{"compound": "Cu2TiSeTe2", "space_group": "Cmc21", "system": "-1% uniaxial strain along [010]", "method": "PET-OMat-S (machine-learned potential)", "volume [Å³/atom]": 21.3}
{"compound": "AlFeSn", "space_group": "I4mm, No. 107", "system": "under biaxial strain of +0.75% in the (001) plane", "method": "LAK", "computed band gap [eV]": 0.00}
{"compound": "La4MgZn2", "space_group": "R-3m, No. 166", "system": "in the La4Zn2Al lattice", "method": "hybrid DFT (HSE06)", "density of states within about 0.2 eV of the Fermi level [states/eV per atom]": 0.874}
{"compound": "GeSe3Zn", "space_group": "R-3, No. 148", "method": "hybrid DFT (HSE06)", "formation energy [eV/atom]": -0.32}
{"compound": "WMoO6", "space_group": "R3m", "system": "-0.5% biaxial strain in the (0001) plane", "method": "PET-MAD-S 1.6 (machine-learned potential)", "volume [Å³/atom]": 14.1}
{"compound": "orthorhombic sodium tetrafluoroborate", "system": "[001] axis strained uniaxially by +2.4%", "method": "DFT (LDA)", "volume [Å³/atom]": 11.2, "measured": "unstrained NaBF4 (Cmcm): volume = 12.11 Å³/atom (diffraction)"}
{"compound": "IrMnNiTa", "space_group": "Pmmm, No. 47", "method": "hybrid DFT (HSE06)", "net magnetic moment [μB/atom]": 0.71}
{"compound": "MnNbZn6", "space_group": "P4/mmm, No. 123", "method": "r2SCAN+rVV10", "volume [Å³/atom]": 14.1}
{"compound": "C4H5N2O3P", "space_group": "P21/c, No. 14", "system": "P = 1 GPa", "method": "HSE06+D3(BJ)", "computed band gap [eV]": 3.87}
{"compound": "Pb2SeTe", "system": "atomically thin sheet, in the Sn2SeTe lattice", "method": "DFT-PBEsol", "mean electron effective mass [m_e]": 0.18}
{"compound": "NbO8Sc2Ta", "space_group": "Pnc2, No. 30", "method": "DFT (r2SCAN)", "remark": "doubtful", "hole mass (harmonic mean over directions) [m_e]": 2.044}
{"compound": "Cu2Se4SiSr", "space_group": "I222, No. 23", "method": "DFT-PBEsol", "formation energy [eV/atom]": -0.70}
{"compound": "Cl6Ni2Pb", "space_group": "P-31m, No. 162", "method": "MACE-MPA-0 (machine-learned potential)", "bulk modulus [GPa]": 41}
{"compound": "Hf3Nb3Pt2", "space_group": "Pmm2, No. 25", "system": "-4.5% strain along [010], no Poisson relaxation", "method": "hybrid DFT (HSE06)", "density of states within about 0.2 eV of the Fermi level [states/eV per atom]": 0.386, "energy relative to the unstrained cell [meV/atom]": 44.29, "uniaxial stress, positive in tension [GPa]": -18.35}
{"compound": "C3H5AuClN", "space_group": "P21/m", "method": "DFT (LDA)", "hole mass (harmonic mean over directions) [m_e]": 4.203}
{"compound": "BiIn2Ni6Sb", "space_group": "P-6m2, No. 187", "method": "vdW-DF", "density of states within about 0.2 eV of the Fermi level [states/eV per atom]": 0.615}
{"compound": "Se4Te2V2Zr", "space_group": "P3m1, No. 156", "method": "rev-vdW-DF2", "formation energy [eV/atom]": -0.73}
{"compound": "silicon", "space_group": "C2/m, No. 12", "method": "DFT-PBEsol", "lowest optical phonon at the zone centre (negative if imaginary) [cm⁻¹]": 67.20}
{"compound": "Co3Ru2Si10", "space_group": "R-3m, No. 166", "method": "DFT (r2SCAN)", "lattice constant a [Å]": 3.752, "lattice constant c [Å]": 49.52, "density [g/cm³]": 5.444, "mean distance to the nearest neighbour [Å]": 2.291, "shortest distance from Co to its first shell of neighbours [Å]": 2.238, "longest distance from Co to its first shell of neighbours [Å]": 2.327}
{"compound": "Co3Cu6TiZr2", "space_group": "Fmmm, No. 69", "system": "(001) biaxial strain, ε∥ = +1.6%, ε⊥ = 0", "method": "DFT (r2SCAN)", "density of states within about 0.4 eV of the Fermi level [states/eV per atom]": 0.387, "energy relative to the unstrained cell [meV/atom]": 7.182, "mean in-plane stress, positive in tension [GPa]": 5.296}
{"compound": "Nb2S3Te", "system": "atomically thin sheet", "method": "DFT (r2SCAN)", "density of states within about 0.2 eV of the Fermi level [states/eV per atom]": 0.756}
{"compound": "Co8Nb2TaTi", "space_group": "P3m1, No. 156", "method": "DFT-PBEsol", "formation energy [eV/atom]": -0.25}
{"compound": "FeGaIr2", "space_group": "Fm-3m, No. 225", "system": "P = 6 GPa", "method": "optB86b-vdW+SOC", "computed band gap [eV]": 0.00}
{"compound": "strontium digallide", "space_group": "P6/mmm, No. 191", "system": "+4.5% strain along [1-100], no Poisson relaxation", "method": "LAK", "computed band gap [eV]": 0.00}
{"compound": "Ag2PdSe", "space_group": "Cmcm, No. 63", "system": "under biaxial strain of -1.5% in the (001) plane", "method": "DFT (r2SCAN)", "volume [Å³/atom]": 18.4}
{"compound": "MoPd2", "space_group": "I4/mmm, No. 139", "method": "DFT (r2SCAN)", "computed band gap [eV]": 0.00}
{"compound": "Fe5ScTa4", "space_group": "P4/mmm, No. 123", "method": "DFT-PBEsol", "formation energy [eV/atom]": -0.21}
{"compound": "dicobalt nitride", "space_group": "Pbcn, No. 60", "method": "DFT-PBEsol", "bulk modulus [GPa]": 297}
{"compound": "CuInO4Sb", "space_group": "Imma, No. 74", "method": "hybrid DFT (HSE06)", "computed band gap [eV]": 0.00}
{"compound": "SeTeZr", "space_group": "P3m1, No. 156", "method": "M11-L", "computed band gap [eV]": 0.31}
{"compound": "Rh3CuAl4", "space_group": "P4/mmm", "method": "DFT-PBEsol", "elastic constant C33 [GPa]": 270.4, "elastic constant C44 [GPa]": 118.2, "Poisson's ratio (Hill average)": 0.275, "longitudinal speed of sound in a polycrystal [km/s]": 6.496, "transverse speed of sound in a polycrystal [km/s]": 3.616, "elastic Debye temperature [K]": 509.0}
{"compound": "C3H12AlN", "space_group": "R3m", "method": "MVS", "mean electron effective mass [m_e]": 1.54}